At the r2SCAN level, KGeO6I (#149) shows a calculated smallest direct gap of 3.583 eV.
According to r2SCAN, Ti2Mn2Al3Ga (#107) has a magnetic moment of 0.8 μB/atom.
According to MS-B86bl, RuCuAl4 (#156) has a density of states within about 0.2 eV of the Fermi level of 0.543 states/eV per atom.
At the MS0 level, PdSn2 (#225) (-3% uniaxial strain along [001]) (remark: doubtful) shows an energy relative to the unstrained cell of 6.513 meV/atom.
According to PET-OMat-S+D3(BJ) (machine-learned potential), ScSbO4 (#65) (-1.6% uniaxial strain along [010]) has a mean lattice thermal conductivity at 300 K of 30.70 W/(m K) and a mean lattice thermal conductivity at 300 K with a single isotope of each element of 30.87 W/(m K).
According to PBEsol, Al7As2Sb5 (#160) has a volume of 27 Å³/atom.
According to r2SCAN, TiNiSi4 (R-3m) (remark: without LO-TO splitting) has a highest zone-center phonon of 426 cm-1.
According to DD-PBE0, BaSbAsO6 (#149) has a calculated band gap of 6.2 eV.
At the r2SCAN level, HfAgCu4 (#216) shows a density of 10.92 g/cm³, a mean distance to the nearest neighbour of 2.576 Å, a lattice constant a of 6.902 Å and a mean distance from the Ag site to its 16 nearest neighbours of 2.893 Å.
According to SevenNet-l3i5 (machine-learned potential), ScZrMn4 (F-43m) has a longitudinal speed of sound in a polycrystal of 5.547 km/s, a transverse speed of sound in a polycrystal of 2.081 km/s and an elastic Debye temperature of 289.6 K.
At the rVV10 level, Nb4S7Se (#8) shows a bulk modulus of 51 GPa.
According to r2SCAN+rVV10, CdB (R-3m) has a volume of 13 Å³/atom.
At the r2SCAN+D3(BJ)-ATM level, CsRbAuP (#11) shows an electron effective mass of 0.38 m_e.
According to PBEsol, TiMoNbIr (#216) (on the lattice of TiTaNbIr) has an electron-phonon coupling constant λ of 0.835 and an electrons' mean free path at 300 K of 7.125 nm.
According to CHGNet 0.3.0 (machine-learned potential), D022 VNi3 (I4/mmm) (+1.6% uniaxial strain along [001]) has an energy relative to the unstrained cell of 0.536 meV/atom and a uniaxial stress, positive in tension of 1.013 GPa.
At the LDA level, AsBi4P (#8) shows a density of states within about 0.4 eV of the Fermi level of 0.192 states/eV per atom.
According to r2SCAN+D3(BJ), alpha-rubidium telluride (remark: doubtful: it includes the strain energy of another functional's geometry) has a formation energy of -1.2 eV/atom.
According to PBEsol, MgZn3O4 (#115) (+3% biaxial strain in the (001) plane, other dimensions held) has a calculated smallest direct gap of 1.012 eV. Experimentally, MgZn3O4 (alloy, P63mc) has a band gap of 3.83 eV (film, optical absorption).
At the HSE06 level, BaSrAl4O8 (P1) shows a volume of 14 Å³/atom.
According to r2SCAN+D3(BJ), ZrTiGeS6 (P3m1) has a density of 3.652 g/cm³, a mean distance to the nearest neighbour of 2.466 Å, a lattice constant a of 3.500 Å, a lattice constant c of 17.32 Å and a mean distance from the Ge site to its 6 nearest neighbours of 2.433 Å.
At the LDA level, Re4S4Te3Se (#160) (+0.5% biaxial strain in the (0001) plane) shows a calculated band gap of 0.0 eV.
According to r2SCAN, lithium persulfide (#2) has a density of 1.810 g/cm³, a mean distance to the nearest neighbour of 2.293 Å, a lattice constant a of 4.147 Å, a lattice constant b of 4.282 Å, a lattice constant c of 5.046 Å and a mean distance from the Li site to its 5 nearest neighbours of 2.517 Å.
According to r2SCAN, NaLiH4O2BrI (#6) (at 2 GPa) has a lowest optical phonon at the zone centre (negative if imaginary) of 55.70 cm⁻¹, a mean electronic relative permittivity of 2.883 and a long-wavelength refractive index (mean over directions) of 1.698.
According to LAK, B2 ruthenium aluminide has a volume of 14 Å³/atom. Measurements on it find a volume of 13.39 Å³/atom (diffraction).